Computed values

LDA run on AuGaSTe (space group R3m) finished: atomic volume = 24.7 A^3/atom
LDA run on GeN2Zn (space group P-6m2, #187) (remark: doubtful: it relaxed to a cell whose proportions differ from the given one's by over 8%) finished: atomic volume = 11.8 A^3/atom [lab value: GeN2Zn (Pna21): volume 11.40 Å³/atom (diffraction)]
GGA-PBEsol run on B2CGeSn (space group Ima2, #46), under 9 GPa pressure finished: atomic volume = 12.9 A^3/atom
LDA run on Fe7Ni (space group C2/m, #12) finished: atomic volume = 10.4 A^3/atom